DFT results

Q: What does PBE0@PBE give for a (10-10)-oriented slab of CdTe (cadmium telluride) (with a thickness of about 12 Å)?
A: The calculated bandgap is 2.51 eV.

In the lab, bulk GaN (cubic, F-43m) shows a band gap of 3.3 eV.
Q: What does HSE06 hybrid DFT give for a (110)-oriented zinc-blende gallium(III) nitride surface (space group F-43m, no. 216) (9.7 Å thick film)?
A: The calculated bandgap is 2.65 eV.

As measured, TiO2 (tetragonal) has a band gap of 3.05 eV.
Q: What does r2SCAN meta-GGA give for TiO2 (titania) (space group Pnma, no. 62)?
A: The calculated bandgap is 3.68 eV.

Measurements on MoSe2 (R3m) find an optical gap of 1.54 eV (nanostructure, 1 layer, photoluminescence).
Task: estimate the rVV10 result for a 2D sheet of 3R-molybdenum diselenide (4 monolayers).
Answer: calculated bandgap 0.89 eV